{"formula": "In5AlP5Sb", "sg": "Pmm2", "xc": "M08-SO", "calculated band gap [eV]": 2.5}
{"formula": "Eu2SnSeTe2", "sg": "Immm", "xc": "hybrid DFT (HSE06)", "maximum site-projected spin moment [μ_B]": 6.714}
{"formula": "Ni₇Si (nickel silicide)", "sg": "P6̄m2, no. 187", "xc": "DFT-PBEsol", "min. optical phonon freq. at Γ (imag. as negative) [1/cm]": 94.85}
{"formula": "Ti₂ScN (titanium scandium nitride)", "sg": "R3m, no. 160", "xc": "MACE-MPA-0 (machine-learned potential)", "ΔH_f [eV/atom]": -0.9}
{"formula": "SrRuO3", "sg": "P63mc", "case": "at 20 GPa", "xc": "DFT (r2SCAN)", "atomic volume [A^3/atom]": 11, "observed": "SrRuO3 (Pnma) at ambient pressure: volume = 12.08 Å³/atom (diffraction)"}
{"formula": "ordered In₀.₂Al₀.₈P₀.₂Sb₀.₈", "sg": "I4̄, no. 82", "xc": "SevenNet-l3i5 (machine-learned potential)", "remark": "without LO-TO splitting", "highest-frequency Γ mode without LO–TO splitting [1/cm]": 341}
{"formula": "ordered In₀.₃₇₅Al₀.₆₂₅As₀.₃₇₅Sb₀.₆₂₅", "sg": "R3m, no. 160", "case": "keeping the Ga₃Al₅As₃Sb₅ lattice", "xc": "DFT-PBEsol", "compression modulus [GPa]": 72}
{"formula": "Ta₆Pt₇ intermetallic", "sg": "R3̄m, no. 166", "xc": "DFT-PBEsol", "a-axis lattice constant [Å]": 5.173, "c lattice constant [Å]": 27.45, "theoretical density [g/cm³]": 19.20, "mean NN distance [Å]": 2.670}
{"formula": "BaP₁₀Si₇", "sg": "P1, no. 1", "case": "(001) plane strained biaxially by -1.6%", "xc": "DFT (r2SCAN)", "calculated minimum direct band gap [eV]": 1.109}
{"formula": "γ-glycine (C2H5NO2)", "sg": "P31", "case": "at 4 GPa", "xc": "rVV10", "atomic volume [A^3/atom]": 7, "observed": "C2H5NO2 (P31) at ambient pressure: volume = 7.78 Å³/atom (153 K, diffraction)"}
{"formula": "C₁₈H₄Cl₄As₄S₄", "sg": "P1̄, no. 2", "xc": "r²SCAN+D3(BJ)-ATM", "atomic volume [A^3/atom]": 16}
{"formula": "ordered Hf₀.₅Zr₀.₅SnAs", "sg": "Ima2, no. 46", "xc": "DFT (r2SCAN)", "ΔH_f [eV/atom]": -0.6}
{"formula": "CmPt₂", "sg": "Fd3̄m, no. 227", "xc": "DFT (LDA)", "atomic volume [A^3/atom]": 18}
{"formula": "Sc₄WMn₅ intermetallic", "sg": "P4/mmm, no. 123", "case": "NSP calculation", "xc": "DFT (r2SCAN)", "atomic volume [A^3/atom]": 15}
{"formula": "As₃Ga₄In₃Sb₄", "sg": "R3m, no. 160", "case": "(0001) plane strained biaxially by +3.6%", "xc": "DFT (r2SCAN)", "atomic volume [A^3/atom]": 30}
{"formula": "Cs₂CeBr₆ (cesium cerium bromide)", "sg": "P3̄m1, no. 164", "case": "keeping the Cs₂CeCl₆ lattice", "xc": "SG4", "single-crystal elastic constant C33 [GPa]": 34.75, "single-crystal elastic constant C44 [GPa]": 7.65, "Poisson's ratio (Hill)": 0.306, "polycrystalline longitudinal sound velocity [km s⁻¹]": 2.637, "polycrystalline shear wave velocity [km s⁻¹]": 1.394, "θ_D from the mean sound velocity [K]": 144.3}